Computed values

half-Heusler HfPdSn [F4̄3m, No. 216], under biaxial strain of -2.4% in the (111) plane by r2SCAN -> energy relative to the unstrained cell 20.75 meV/atom, mean in-plane stress, positive in tension -6.758 GPa
CeFeGe₃ [I4mm, No. 107], uniaxial strain ∥ [001]: +2%, transverse dimensions constant by PBEsol -> lowest optical phonon at the zone centre (negative if imaginary) 99.67 cm⁻¹
AsBaGaRh₂ [I4mm, No. 107] by PBEsol (remark: without LO-TO splitting) -> top optical phonon 265 cm⁻¹
Ba₃Ge₂O₁₄SbSc₃ [P321, No. 150] by optB86b-vdW (remark: doubtful: it includes the strain energy of another functional's geometry) -> energy of formation -2.86 eV per atom
FrNa2TaO4 [I-42m] by HISS (remark: without LO-TO splitting) -> top optical phonon 869 cm⁻¹
Al₄As₃In₂P₃ [P3m1, No. 156], +2% (0001) biaxial strain, out-of-plane dimension fixed by r2SCAN -> lowest optical phonon at the zone centre (negative if imaginary) 39.06 cm⁻¹
AgInSc₂ [Pmmm, No. 47] by MS2 -> volume 20.9 Å³ per atom
MnPd [P4/mmm, No. 123] by HSE06 -> volume 15.6 Å³ per atom [lab value: volume = 14.84 Å³/atom (diffraction)]
As₂CuSe₂Tl₃ [P4̄m2, No. 115] by mBEEF (remark: doubtful: it includes the strain energy of another functional's geometry) -> energy of formation -0.10 eV per atom
Al₃Ga₂Zr [P4̄m2, No. 115] by LDA -> density of states within about 0.2 eV of the Fermi level 0.385 states/eV per atom
GaSSeTl [P6₃mc, No. 186], under biaxial strain of +3.6% in the (0001) plane by PET-MAD-S 1.6+D3(BJ) (machine-learned potential) -> lowest optical phonon at the zone centre (negative if imaginary) 18.90 cm⁻¹
GeNaP [R3m, No. 160] by vdW-DF -> volume 23.5 Å³ per atom